DFT results

* pyrite-type SiP2 in Pa-3: vdW-DF3-opt2 cell parameter a 5.732 Å [experimental value: a = 5.681 Å (diffraction)]
* niobium triselenide in P2_1/m, No. 11: BLYP (remark: it relaxed far from the starting structure) cell parameter a 18.787 Å, b-axis lattice constant 3.598 Å, c 20.469 Å, angle between the a and c axes 130.72 deg
* cubic CaTiO3 in Pm-3m: optB86b-vdW E_f -3.31 eV/atom [experimental value: CaTiO3 (perovskite, Pnma): formation enthalpy = -397 kcal/mol (298 K)]
* YLF (YLF): revPBE theoretical bandgap energy 7.99 eV [experimental value: band gap = 10.48 eV]
* tantalum nickel sulfide in Cmcm, No. 63: optB88-vdW cell parameter a 3.427 Å, b-axis lattice constant 12.217 Å, c 15.196 Å [experimental value: a = 3.415, b = 12.146, c = 15.097 Å (orthorhombic, earlier experimental structure determination, on the paper's own axes)]
* Cd4As2Br3 in Pa-3, No. 205, on the r2SCAN+rVV10 structure: G₀W₀@r²SCAN theoretical direct gap Eg^dir 2.13 eV
* Ag8SiS6 in Pna2_1, No. 33: r²SCAN (remark: it relaxed far from the starting structure) E_f -0.29 eV/atom
* ferberite (FeWO4) in P2/c: AM05 spin moment at the Fe site 3.25 μ_B [experimental value: ordered moment = 4.75 μB (for Fe, at 30 K, by neutron diffraction, on a powder)]
* coulsonite (FeV2O4): r²SCAN elastic constant C33 286 GPa, elastic constant C44 71.1 GPa, elastic constant C66 71.1 GPa
* β-K3AlF6 in I4/m: r²SCAN volume 15.0 A^3/atom
* manganese sulfate in Cmcm, No. 63: revTPSS cell parameter a 5.298 Å, b-axis lattice constant 8.121 Å, c 6.840 Å [experimental value: a = 5.267, b = 8.046, c = 6.848 Å (diffraction, on the paper's own axes)]
* Rb4Ge(P2S6)2 in C2/c, No. 15: vdW-DF-cx theoretical bandgap energy 2.00 eV [experimental value: Rb4Ge(P2S6)2 (monoclinic): band gap = 3.0 eV]
* orthorhombic Fe7C3 in Pnma, No. 62: B3LYP (remark: it relaxed far from the starting structure; perhaps far from converged in the k-mesh) elastic constant C33 242 GPa, elastic constant C44 69.5 GPa, elastic constant C66 60.3 GPa
* Cs3Nb2AsSe11 in Cc, on the r2SCAN+rVV10 structure: r²SCANh theoretical bandgap energy 1.94 eV
* mercury indium sulfide in Fd-3m, No. 227: vdW-DF3-opt2 E_f -0.51 eV/atom
* CsTbCdSe3 in Cmcm, No. 63: vdW-DF3-opt2 E_f -1.39 eV/atom
* tetragonal yttrium phosphate: BEEF-vdW (remark: without LO-TO splitting) highest-frequency Γ mode without LO–TO splitting 1007 cm^-1 [experimental value: highest zone-centre phonon = 1058 cm⁻¹ (Raman)]
* CaTe2O5 in P21/c: PBE+D3 E_f -1.68 eV/atom
* wolframite-type manganese molybdate: B3LYP cell parameter a 4.832 Å, b-axis lattice constant 5.871 Å, c 4.977 Å, angle between the a and c axes 90.54 deg
* rhombohedral Bi in R-3m: RPBE compression modulus 20 GPa [experimental value: bulk modulus = 31.3 GPa (cast)]
* NaCl-type silver fluoride: PET-MAD, harmonic, on a structure that the potential relaxed and DFT didn't (remark: without LO-TO splitting) highest-frequency Γ mode without LO–TO splitting 203 cm^-1 [experimental value: zone-centre TO phonon = 5.1 THz, or 170 cm⁻¹ (NaCl structure)]
* K2CuIn3Se6 in C2/c, No. 15: r²SCAN atomization energy per atom 3.26 eV/atom
* CsTi3Bi5 in P6/mmm: revPBE E_f -0.32 eV/atom
* half-Heusler MnIrSn: B3LYP (remark: in its own antiferromagnetic order) magnetic moment per atom 0.00 μB/atom